| Compound | observed | Method | a [Å] |
|---|---|---|---|
| argyrodite-type Ag₇AsS₆ | a = 10.475 Å (diffraction) | r2SCAN-L | 10.565 |